{"formula": "scheelite ThGeO4", "case": "-0.75% (001) biaxial strain", "xc": "HSE03", "calculated smallest direct gap [eV]": 5.887}
{"formula": "tetragonal ordered Hf0.75Zr0.25O2", "sg": "#121", "case": "+2.4% (100) biaxial strain", "xc": "PBE", "volume [Å³ per atom]": 11.8}
{"formula": "monoclinic Al1 Ga5 N6", "sg": "#8", "xc": "WC", "electron effective mass [electron masses]": 0.20}
{"formula": "ilmenite-type MnNiO3", "sg": "R-3", "case": "+1.6% biaxial strain in the (0001) plane", "xc": "PBEsol", "volume [Å³ per atom]": 9.2}
{"formula": "PbF2", "sg": "P212121", "case": "+2.25% shear strain between [100] and [010]", "xc": "PBEsol", "calculated band gap [eV]": 4.05, "measured": "unstrained PbF2 (phase not stated): band gap 5.8 eV (300 K)"}
{"formula": "hexagonal close-packed Mg", "case": "at a pressure of 8 GPa", "xc": "MACE-MPA-0 (machine-learned potential)", "volume [Å³ per atom]": 19.7, "measured": "Mg (P63/mmc) at ambient pressure: volume 23.79 Å³/atom (diffraction)"}
{"formula": "rutile SnO2", "sg": "P42/mnm", "xc": "B3LYP", "calculated smallest direct gap [eV]": 3.074, "measured": "band gap 3.5 eV (approximate)"}
{"formula": "hexagonal Nb1 S1 Te1", "sg": "#187", "xc": "PET-OMat-S (machine-learned potential)", "remark": "doubtful: it includes the strain energy of another functional's geometry", "formation energy [eV per atom]": -0.66}
{"formula": "Hf2NS", "sg": "Pmm2", "xc": "MS2", "volume [Å³ per atom]": 14.3}
{"formula": "trigonal C1 N3 Nb4", "sg": "#164", "case": "+0.5% uniaxial strain parallel to [0001]", "xc": "SevenNet-0 (machine-learned potential)", "energy relative to the unstrained cell [meV/atom]": 0.274, "uniaxial stress, positive in tension [GPa]": 1.526}
{"formula": "cubic Re1 Ru1", "sg": "#221", "xc": "PBE", "remark": "doubtful", "magnetic moment [μB per atom]": 0.20}
{"formula": "orthorhombic In7 P3 Sb4", "sg": "#44", "case": "+1% uniaxial strain parallel to [100]", "xc": "PBE", "lattice constant a [Å]": 4.536, "lattice constant b [Å]": 4.489, "lattice constant c [Å]": 44.09, "density [g/cm³]": 5.119, "mean distance to the nearest neighbour [Å]": 2.726, "shortest distance from In to its first shell of neighbours [Å]": 2.639}
{"formula": "InTlS2-III", "xc": "LDA", "calculated band gap [eV]": 0.25, "measured": "InTlS2 (C2/c): band gap 2.2 eV (indirect)"}
{"formula": "trigonal N2 Ta1 W1", "sg": "#156", "case": "+3% (0001) biaxial strain", "xc": "PBE", "volume [Å³ per atom]": 13.0}
{"formula": "2H-InAs", "xc": "PBE", "remark": "without LO-TO splitting", "highest zone-center phonon [cm⁻¹]": 200, "measured": "InAs (P63mc): highest zone-centre phonon 217.2 cm⁻¹ (nanostructure, 78 K, Raman scattering)"}
{"formula": "orthorhombic ordered Sr0.5Ca0.5H2", "sg": "#36", "case": "at a pressure of 2 GPa", "xc": "r²SCAN+D3(BJ)", "volume [Å³ per atom]": 13.2}
{"formula": "trigonal Ge1 S1 Se1", "sg": "#164", "xc": "SCAN", "calculated band gap [eV]": 0.00}
{"formula": "trigonal Ga3 In1 Se3 Te1", "sg": "#156", "case": "+3% biaxial strain parallel to (0001), zero out-of-plane strain", "xc": "PBE+D3(BJ)", "remark": "doubtful: the gap is so narrow that the bands may be crossed or inverted", "calculated smallest direct gap [eV]": 0.099}
{"formula": "cubic Ge3 P4", "sg": "#227", "xc": "PBE", "remark": "doubtful", "formation energy [eV per atom]": 0.24}
{"formula": "4H-SnSe2", "sg": "P63mc", "xc": "PBE+D3(BJ)", "elastic constant C33 [GPa]": 30.82, "elastic constant C44 [GPa]": 11.82}
{"formula": "2H-SiC", "sg": "P63mc", "case": "started as wurtzite", "xc": "GW (G0W0 from PBE)", "calculated smallest direct gap [eV]": 4.954, "measured": "SiC (cubic, F-43m): smallest direct gap 6.0 eV (300 K)"}
{"formula": "VSe2", "case": "sheet, on the lattice of TaSe2", "xc": "PBE", "remark": "doubtful", "density of states within about 0.2 eV of the Fermi level [states/eV per atom]": 0.469, "spin polarisation near the Fermi level [%]": 71.56}
{"formula": "face-centered cubic Hf", "xc": "optB88-vdW", "volume [Å³ per atom]": 22.0, "measured": "Hf (P63/mmc): volume 22.38 Å³/atom (diffraction)"}
{"formula": "orthorhombic Lu1 Ni2 O5 Sr1", "sg": "#51", "xc": "r²SCAN", "largest spin moment on one atom [μB]": 1.320}